Simulation summary

Compound & Symmetry & Case & Method & Remark & Result & experiment \\
\hline
BaRa$_3$O$_4$ & #65 & - & DFT-r2SCAN & without LO-TO splitting & highest zone-center phonon frequency 380 cm-1 & - \\
AlB2-type zirconium diboride & - & (10-10) in-plane biaxial strain of -0.5% & MS1 & - & volume 10 Å³/atom & unstrained ZrB2 (P6/mmm): volume 10.18 Å³/atom (diffraction) \\
Ga$_3$In$_2$P$_2$As$_3$ & #44 & (001)-plane biaxial strain: +2%, cell clamped out of plane & optB88-vdW & - & energy relative to the unstrained cell 7.856 meV/atom; mean in-plane stress, positive in tension 2.395 GPa & - \\
MoHf$_2$Zr & #123 & - & DFT-PBEsol & - & resistivity times mean free path, ρλ (mean over directions) 6.523 10⁻¹⁶ Ω m²; resistivity times mean free path, ρλ (in the basal plane) 5.342 10⁻¹⁶ Ω m²; resistivity times mean free path, ρλ (along c) 11.69 10⁻¹⁶ Ω m²; Poisson's ratio (Hill average) 0.360; longitudinal speed of sound in a polycrystal 3.896 km/s; transverse speed of sound in a polycrystal 1.822 km/s & - \\
α-NaFeO2-type HfSrN$_2$ & #166 & - & DFT-r2SCAN & - & bulk modulus 171 GPa & - \\
GaInAlBAs$_4$ & #6 & - & vdW-DF-C09 & - & volume 22 Å³/atom & - \\
Mg$_5$Se$_2$Te$_3$ & #119 & - & DFT-PBEsol & - & lowest optical phonon at the zone centre (negative if imaginary) 37.80 cm⁻¹; mean electronic relative permittivity 5.362; long-wavelength refractive index (mean over directions) 2.316; birefringence (extraordinary less ordinary index) 0.004 & - \\
TiV2Mn & Immm & - & DFT-r2SCAN & - & lattice constant a 2.944 Å; lattice constant b 4.156 Å; lattice constant c 8.615 Å; density 6.449 g/cm³; mean distance to the nearest neighbour 2.499 Å; mean distance from Ti to its 14 nearest neighbours 2.754 Å & - \\
cubic perovskite HgCsF$_3$ & #221 & - & DFT-r2SCAN & - & lattice constant a 4.597 Å; density 6.674 g/cm³; mean distance to the nearest neighbour 2.489 Å; shortest distance from Cs to its first shell of neighbours 3.251 Å; longest distance from Cs to its first shell of neighbours 3.251 Å & a = 4.57 Å \\
SnNi$_2$O$_4$ & #227 & - & MACE-MPA-0 (machine-learned potential) & not the ground state & volume 11 Å³/atom & - \\
tetragonal lead titanate & - & (110) in-plane biaxial strain of +1.5% & MACE-MPA-0 (machine-learned potential) & doubtful: it relaxed to a cell whose proportions differ from the given one's by over 8% & energy relative to the unstrained cell 3.311 meV/atom; mean in-plane stress, positive in tension 2.414 GPa & - \\
ZrVS4 & P2/m & - & r2SCAN+D3(BJ) & - & volume 20 Å³/atom & - \\